Sc3AlN4 in Pmmm, +1.5% biaxial strain in the (100) plane / r2SCAN / volume 11.0 Å³ per atom
HfZrO₄ (HZO) in Pc / PBEsol / volume 11.5 Å³ per atom
moissanite-6H (silicon carbide), initial symmetry P63mc, configuration 1 / PBEsol / volume 10.4 Å³ per atom; vs measured: volume 10.36 Å³/atom (6-layer polytype, diffraction)
ScGeSe₂I in I-4m2, ε_biax = -0.8% in the (001) plane / PBEsol / volume 29.1 Å³ per atom
TiAsCl in P3m1, +2% biaxial strain in the (0001) plane / PBE+D3(BJ) / volume 21.0 Å³ per atom
FeCoPtNi in Pmmm, -0.8% biaxial strain in the (010) plane / PBEsol / volume 11.8 Å³ per atom
HfTiV₂O₈ in Cmm2, ε_biax = +1% in the (010) plane / r2SCAN / volume 10.8 Å³ per atom
Al₂PAs in R3m, ε_biax = +3.6% in the (0001) plane / PBE+D3(BJ) / volume 22.7 Å³ per atom
LiI (lithium iodide) in P6₃mc / PBE / volume 33.4 Å³ per atom; vs measured: LiI (Fm-3m): volume 27.00 Å³/atom (diffraction)
CaMgPCl in R3m / PBE+D3(BJ) / volume 22.5 Å³ per atom
GeTe (germanium telluride) in P6₃/mmc / r²SCAN+rVV10 / volume 26.9 Å³ per atom; vs measured: GeTe (Fm-3m): volume 26.81 Å³/atom (diffraction)
NaMg₄Sc in F-43m, under uniaxial strain of -1.2% in the [111] direction / SevenNet-0 (machine-learned potential) / volume 25.4 Å³ per atom
AlN (aluminum nitride) in Fm-3m, at p = 3 GPa / PW91 / volume 8.4 Å³ per atom; vs measured: AlN (P63mc) at ambient pressure: volume 10.43 Å³/atom (diffraction)
BaCaSn₂O₆ in Fm-3m / rigid-ion Morse (force field) / volume 13.5 Å³ per atom
Ba₂PbSnO₆ in P4/mmm / SevenNet-l3i5 (machine-learned potential) / volume 15.6 Å³ per atom
Sc₂PbHfO₆ in P4/mmm / PBE / volume 12.9 Å³ per atom
MgSnO₂ in P4/nmm / rev-vdW-DF2 / volume 17.4 Å³ per atom
Sn4S7Se in R3m, -0.8% biaxial strain in the (10-10) plane / LDA / volume 22.6 Å³ per atom
KLaSn₂O₆ in P4/mmm, at p = 7.5 GPa / PBE / volume 13.2 Å³ per atom
Cu3Au-type Ni₃Mn / AM05 / volume 10.6 Å³ per atom; vs measured: volume 11.60 Å³/atom (diffraction)
Fe₆PdNi in P4/mmm, ε_biax = -4.5% in the (001) plane / PBEsol / volume 11.7 Å³ per atom
In₂Ga₃AlAs₆ in Cm, under uniaxial strain of +2% in the [100] direction / PBEsol / volume 24.8 Å³ per atom
Si₃P₄ in I-43d / PET-OMat-S (machine-learned potential) / volume 18.8 Å³ per atom
MoIr in P-3m1 / MACE-MPA-0 (machine-learned potential) / volume 14.9 Å³ per atom; vs measured: MoIr (Pmma): volume 14.64 Å³/atom (diffraction)
cubic perovskite cesium magnesium fluoride, ε_biax = +0.8% in the (001) plane / PBE / volume 15.7 Å³ per atom
BN in Fmm2, -2.4% biaxial strain in the (010) plane / LDA / volume 8.4 Å³ per atom; vs measured: unstrained BN (F-43m): volume 5.91 Å³/atom (diffraction)
CuSn in P4/mmm / r2SCAN / volume 18.4 Å³ per atom; vs measured: CuSn (P63/mmc): volume 19.33 Å³/atom (diffraction)
TaAsO in C2/m / PBEsol / volume 20.1 Å³ per atom
Hf₂TiMoSi₄ in Pmmm, at p = 3 GPa / PBE / volume 15.7 Å³ per atom
Mg₂Ge₂N₃Cl₃ in R3, ε_biax = +3.6% in the (10-10) plane / PBEsol / volume 16.0 Å³ per atom
GdNi₅ in P6/mmm / MACE-MPA-0 (machine-learned potential) / volume 13.8 Å³ per atom; vs measured: volume 13.79 Å³/atom (diffraction)
SrCu₃Mn₄O₁₂ in Im-3 / PBE+U / volume 10.3 Å³ per atom